Computed values

Compound; Space group; System; Method; Remark; Result; measured
ordered NiGe₀.₅Si₀.₅; Pmc2₁; -; GGA-PBE; -; "mass per unit volume 6.974 g/cm3; mean nearest-neighbour distance 2.319 Å; unit cell dimension a 3.409 Å; lattice parameter b 5.742 Å; c lattice constant 5.306 Å; average distance between Ni and its 6 nearest neighbours 2.401 Å"; -
VS₂; -; sheet, bilayer, 180° twist, S above a hollow site; LDA; -; total magnetic moment per atom 0.0 Bohr magnetons per atom; -
ordered In₀.₅Al₀.₅As; R3m; -; GGA-PBEsol; -; theoretical E_gap 0.4 eV; -
MoSTe; -; sheet, bilayer, parallel stacking, S over Mo; PBE+D3(BJ); -; "unit cell dimension a 3.320 Å; mean nearest-neighbour distance 2.516 Å; separation of the outermost nuclei along the surface normal 9.745 Å; centre-to-centre interlayer spacing 6.358 Å"; -
SnSiCS; -; sheet, bilayer, parallel stacking, Sn over S; LDA; doubtful; electron affinity 3.6 eV; -
CaAl₂PbSi; P3m1; -; PBE+D3(BJ); doubtful: it includes the strain energy of another functional's geometry; formation enthalpy -0.1 eV/atom; -
W₃Re; P2/m; -; GGA-PBEsol; -; theoretical E_gap 0.0 eV; W3Re (A15, Pm-3n): band gap 0 eV (a metal, no gap)
WMoP₂SbAs; Cm; superlattice period 1 + 1; GGA-PBEsol; -; formation enthalpy -0.2 eV/atom; -
InS; -; sheet, two layers, parallel, S over In; HSE06@PBE; -; valence band maximum below the vacuum level 6.6 eV; -
C; -; sheet, bilayer, 0° twist, C at the hollow site; rev-vdW-DF2; -; "unit cell dimension a 2.465 Å; mean nearest-neighbour distance 1.423 Å; separation of the outermost nuclei along the surface normal 3.345 Å; centre-to-centre interlayer spacing 3.344 Å"; -
YTaSi₂; Pmc2₁; -; GGA-PBE; -; near-Fermi-level density of states (DOS, window half-width ≈ 0.4 eV) 0.339 states/eV per atom; -
Sb2SeTe2; -; sheet; HSE06@PBE; doubtful; electron affinity 4.3 eV; -
Nb₂CO; R3̄m; -; MACE-MPA-0 (machine-learned potential); -; formation enthalpy -1.2 eV/atom; -
2H-GaSb; -; -; WC; -; theoretical E_gap 0.0 eV; GaSb (P63mc): band gap 0.84 eV (nanostructure, monochromated valence EELS onset)
NbS₂; -; sheet, bilayer, parallel stacking, S over Nb; r²SCAN; -; near-Fermi-level density of states (DOS, window half-width ≈ 0.2 eV) 0.623 states/eV per atom; -
AlSb; F-43m; -; GGA-PBEsol; -; "G_VRH 28.74 GPa; Hill-averaged Young's modulus 73.19 GPa; elastic stiffness c11 80.40 GPa; elastic stiffness c12 40.58 GPa; elastic stiffness c44 36.75 GPa"; shear modulus 31.9 GPa, Young's modulus 83 GPa (polycrystal, 298 K), C11 89.39 GPa (sphalerite, 300 K, ultrasonic wave propagation), C12 44.3 GPa (cubic ZnS structure), C44 41.55 GPa (sphalerite, 300 K, ultrasonic wave propagation)
Cu2TlInSe4; I-4; -; PET-OMat-S (machine-learned potential); -; volume 26 A^3/atom; -
Sb2Se3; -; sheet, two layers, turned 180°, Se over a deeper Se; PBE0@PBE; -; valence band maximum below the vacuum level 5.4 eV; -
ZrTi; P-6m2; 3 + 3 superlattice; revPBE; -; volume 21 A^3/atom; -
Ti₂HfSiS₈; Pmmm; superlattice period 1 + 1; GGA-PBEsol; -; near-Fermi-level density of states (DOS, window half-width ≈ 0.4 eV) 0.193 states/eV per atom; -
NbP; I4₁md; -; GGA-PBEsol; -; volume 16 A^3/atom; -
MoTe₂; -; sheet, two monolayers stacked with a 180° twist, tellurium above molybdenum; MS2; -; theoretical E_gap 1.0 eV; -
HfSeTe; C2/m; -; PBE+D3(BJ); -; "unit cell dimension a 14.24 Å; lattice parameter b 3.805 Å; c lattice constant 6.589 Å; mass per unit volume 7.958 g/cm3; mean nearest-neighbour distance 2.733 Å; ∠(a, c) of the conventional cell 115.8 degrees"; -
CuAgIn₂S₄; P4̄m2; superlattice period 1 + 1; LDA; -; volume 22 A^3/atom; -